Measurements on unstrained Cr3Si (Pm-3n) find a volume of 11.81 Å³/atom (diffraction). MACE-MPA-0 (machine-learned potential) predicts that A15 trichromium silicide (+2% biaxial strain in the (001) plane) has an average volume per atom of 11.7 Å³/atom.
r²SCAN predicts that tetragonal WO3 (space group P4/ncc) (-0.75% uniaxial strain along [001]) (remark: doubtful) has a hole effective mass (harmonic mean over directions) of 1.753 m₀.